Computed values

ZrNi2 in Fd-3m was studied in MACE-MPA-0 (machine-learned potential), where its volume equals 14.0 Å³/atom. In experiments on ZrNi2 (Fd-3m), the volume is 13.78 Å³/atom (diffraction).
Ag4SnBi in #216 was studied in TM, where its formation energy equals 0.01 eV/atom.
Within PBEsol, TaNb2Mo3 in I4/mmm (I4/mmm order with 56% unlike pairs) is found to have a volume of 16.3 Å³/atom.
Within HSE06, Au7Ni2 in P-31m (remark: doubtful: it includes the strain energy of another functional's geometry) is found to have a formation energy of 0.13 eV/atom.
Within r2SCAN, Y4SnPTe2 in #74 is found to have a density of states within about 0.4 eV of the Fermi level of 0.262 states/eV per atom, a shear modulus (Hill average) of 42.44 GPa, a Young's modulus (Hill average) of 105.0 GPa, a Poisson's ratio (Hill average) of 0.237, a longitudinal speed of sound in a polycrystal of 4.684 km/s and a transverse speed of sound in a polycrystal of 2.751 km/s.
Within PBEsol, CrRuIrGa in #160 (uniaxially strained by +2% along [1-100]) (remark: doubtful: the result may have an error that comes from the set-up or the analysis) is found to have a largest spin moment on one atom of 2.176 μB.
Within r2SCAN, In4AlP4As in R3m (+2% biaxial strain in the (11-20) plane) is found to have a volume of 25.8 Å³/atom.
Pd2AgCu3 in #70 was studied in PBEsol (remark: without LO-TO splitting), where its highest zone-center phonon frequency equals 234 cm-1.
Ag2TlFeS4 in #82 was studied in OFR2, where its net magnetic moment equals 0.57 μB/atom.
K3AuGe4 in #59 was studied in LDA, where its mean electron effective mass equals 0.58 m_e.
Within PBEsol, Mg3BN3 in P4/mmm is found to have a bulk modulus of 121 GPa.
Within r2SCAN, HfZrTi2O8 in #6 is found to have a formation energy of -3.52 eV/atom.